Computed values

Task: estimate the r2SCAN+D3(BJ) result for WZ InP (+0.75% shear strain between [0001] and [1-100]).
Answer: mean electron mass 0.08 electron masses
Measurements on InP (P63mc) find an electron mass of 0.078 m_e (nanostructure, along c, magneto-photoluminescence up to 29 T).

Task: estimate the HSE06+D3(BJ) result for C₃₈H₄₀Cl₆N₆O₂S₂ (space group P-1, No. 2) (at 1 GPa) (remark: doubtful).
Answer: mean electron mass 1.00 electron masses

Task: estimate the GGA-PBEsol result for Mg2ScSbN4 (space group Pmn21).
Answer: mean electron mass 0.44 electron masses

Task: estimate the optB88-vdW result for GaAl3P2Sb2 (space group Amm2) (-3% uniaxial strain along [001]).
Answer: mean electron mass 0.14 electron masses

Task: estimate the r²SCAN result for Ba4YAsO8 (space group Cmmm).
Answer: mean electron mass 0.55 electron masses

Q: What does HLE17 give for Cd₃PbSeTe₃ (space group Pmm2, No. 25) (-0.5% biaxial strain in the (001) plane) (remark: doubtful)?
A: The mean electron mass is 0.49 electron masses.

Task: estimate the r2SCAN+D3(BJ) result for CS₁₄ (space group R-3m, No. 166) (at 0.5 GPa).
Answer: mean electron mass 0.55 electron masses

Q: What does r²SCAN give for ordered Y₃Sc₀.₅In₀.₅N₄ (space group C2/m, No. 12)?
A: The mean electron mass is 0.29 electron masses.

Task: estimate the PBEsol+D3(BJ) result for NaAs₃O₄I₂ (space group Amm2, No. 38) (at 8 GPa).
Answer: mean electron mass 0.29 electron masses

Task: estimate the HSE result for TeS₃O₈ (space group C2, No. 5) (remark: doubtful).
Answer: mean electron mass 1.86 electron masses

Q: What does GGA-PBEsol give for Pb₂Sn₂GeSTe₄ (space group Imm2, No. 44) (remark: doubtful)?
A: The mean electron mass is 0.19 electron masses.

Q: What does GGA-PBEsol give for HfIn₂MgO₆ (space group R-3, No. 148) (-0.5% uniaxial strain along [1-100])?
A: The mean electron mass is 0.33 electron masses.

Task: estimate the SCAN+rVV10 result for C₃H₁₂GaN (space group R3m, No. 160) (remark: doubtful).
Answer: mean electron mass 2.13 electron masses

Q: What does r²SCAN give for vacancy-ordered double perovskite Rb2SeBr6 (space group Fm-3m)?
A: The mean electron mass is 0.39 electron masses.

Task: estimate the r²SCAN result for SrHOCl (space group P6₃mc, No. 186) (+2.25% biaxial strain in the (11-20) plane).
Answer: mean electron mass 0.42 electron masses

Task: estimate the r²SCAN result for delafossite AlAgO₂ (space group R-3m, No. 166).
Answer: mean electron mass 0.52 electron masses

Task: estimate the r²SCAN result for PS₃F (space group Pc, No. 7).
Answer: mean electron mass 1.74 electron masses

Q: What does r²SCAN give for AuAg₂RbSe₂ (space group C2/m, No. 12)?
A: The mean electron mass is 0.38 electron masses.

Q: What does TM give for Sb4TeSe3Cl4 (space group P3m1)?
A: The mean electron mass is 0.28 electron masses.

Q: What does r2SCAN+SOC give for La₂CCl₂ (space group P-3m1, No. 164)?
A: The mean electron mass is 0.59 electron masses.

Q: What does TASK give for Nb₃TeI₇ (space group P3m1, No. 156)?
A: The mean electron mass is 1.14 electron masses.

Task: estimate the GLLB-SC result for C₇H₈N₄S (space group P2₁, No. 4) (at 2 GPa) (remark: doubtful).
Answer: mean electron mass 7.92 electron masses

Task: estimate the GGA-PBEsol result for AgLiC₂ (space group P-6m2, No. 187).
Answer: mean electron mass 0.30 electron masses

Q: What does TASK give for COTe (space group R3m, No. 160) (remark: doubtful)?
A: The mean electron mass is 1.73 electron masses.